First-principles data

- calcium cadmium antimonide (CaCd2Sb2) (No. 164): AM05 E_f -0.4 eV per atom
- CuAl (P3m1): DFT (PBEsol) volume 13 Å³ per atom [observed: CuAl (C2/m): volume = 14.03 Å³/atom (diffraction)]
- nickel titanium sulfide (Ni3Ti2S2) (No. 166): PET-OMat-S (machine-learned potential) E_f -0.5 eV per atom
- LiInSe2 (R-3m): DFT (PBEsol) computed smallest direct gap 1.023 eV [observed: LiInSe2 (Pna21): band gap = 2.85 eV]
- yttrium gallium nitride (YGaN2) (No. 156): GW (G₀W₀@PBE) computed energy band gap 1.6 eV
- rock-salt BaTe (Fm-3m): DFT (PBEsol) volume 42 Å³ per atom [observed: volume = 42.62 Å³/atom (diffraction)]
- hcp Re, under 2.5 GPa: r2SCAN meta-GGA (remark: doubtful) mean carrier speed at the Fermi energy 5.316 10⁵ m/s
- antifluorite Na2S (No. 225): r2SCAN+D4 volume 23 Å³ per atom [observed: volume = 23.39 Å³/atom (diffraction)]